When CsSnS₂ (C2) is calculated with r²SCAN+rVV10, the average volume per atom is 35 Å³/atom.

When half-Heusler LiInSn (F4̄3m) is calculated with r²SCAN, the average volume per atom is 25 Å³/atom. As measured, it has a volume of 24.80 Å³/atom (diffraction).

When Cs3MnI5 (I4/mcm) is calculated with r²SCAN+U, the average volume per atom is 49 Å³/atom.

We ran r²SCAN+U on Co₄B₆O₁₃ (I4̄3m) and found that its average volume per atom is 9 Å³/atom. In the lab, it shows a volume of 9.11 Å³/atom (diffraction).

When AgScSe₂ (R3̄m) is calculated with r²SCAN+D4, the average volume per atom is 22 Å³/atom.

When NiCoF₆ (P2₁/c) is calculated with r²SCAN+U, the average volume per atom is 11 Å³/atom.

When gadolinium oxybromide (P4/nmm) is calculated with r²SCAN+rVV10, the average volume per atom is 20 Å³/atom.

When Zr₂F₇ (P2₁/m) is calculated with GGA-PBE, the average volume per atom is 15 Å³/atom.

When ScPdZn₂ (Cmcm) is calculated with r²SCAN, the average volume per atom is 17 Å³/atom.

When VCrB₂ (Amm2) is calculated with r²SCAN, the average volume per atom is 9 Å³/atom.

We ran r²SCAN+rVV10 on BaSrOTe (P4/nmm) and found that its average volume per atom is 29 Å³/atom.

When Na2MoO4 (Fd-3m) is calculated with r²SCAN, the average volume per atom is 13 Å³/atom. In the lab, it shows a volume of 13.50 Å³/atom (298 K, diffraction).

We ran GGA-PBE on Lu(CN₂)Cl (Cccm) and found that its average volume per atom is 16 Å³/atom.

We ran r²SCAN+rVV10 on KCu2S2 (I4/mmm) and found that its average volume per atom is 19 Å³/atom.

When BiHgO2Br (C2/c) is calculated with r²SCAN+rVV10, the average volume per atom is 20 Å³/atom.

When LiPtAs (P4/nmm) is calculated with r²SCAN, the average volume per atom is 16 Å³/atom.

When MoHg₂P₂S₂ (P3m1) is calculated with r²SCAN+rVV10, the average volume per atom is 21 Å³/atom.

When UNiP (P6₃/mmc) is calculated with r²SCAN, the average volume per atom is 17 Å³/atom.

When cadmium selenite (Pnma) is calculated with r²SCANh, the average volume per atom is 14 Å³/atom. Experimentally, CdSeO3 (Pnma) has a volume of 13.43 Å³/atom (298 K, diffraction).

We ran GGA-PBE on Y₂CrTe₄ (Fd3̄m) and found that its average volume per atom is 34 Å³/atom.

When TlLuWO₆ (Pc) is calculated with HSE06, the average volume per atom is 13 Å³/atom.

We ran r²SCAN on Rh3Pd3Sn2Ge (P-62m) and found that its average volume per atom is 16 Å³/atom.

We ran r²SCAN on Fe₄As (R3̄m) and found that its average volume per atom is 12 Å³/atom.

When Rb3Au2Br (Cmmm) is calculated with r²SCAN, the average volume per atom is 39 Å³/atom.

When Ti₂VB₃H₃ (P3̄m1) is calculated with GGA-PBE, the average volume per atom is 8 Å³/atom.

We ran r²SCAN+rVV10 on ordered GeTe₀.₂₅Se₀.₇₅ (Pm) and found that its average volume per atom is 25 Å³/atom.

When Ba₂Cu₃P₄ (Ibam) is calculated with r²SCAN, the average volume per atom is 20 Å³/atom.

We ran r²SCAN on RuIrVO6 (P42nm) and found that its average volume per atom is 10 Å³/atom.

When VCrH4 (R-3m) is calculated with r²SCAN, the average volume per atom is 7 Å³/atom.

We ran r²SCAN on Na₂AgCl₃ (I4/mmm) and found that its average volume per atom is 22 Å³/atom.

When Cs₂HfTe₃ (C2/m) is calculated with GGA-PBE, the average volume per atom is 55 Å³/atom.

We ran r²SCAN on Ba₂CaUO₆ (P2₁/c) and found that its average volume per atom is 16 Å³/atom.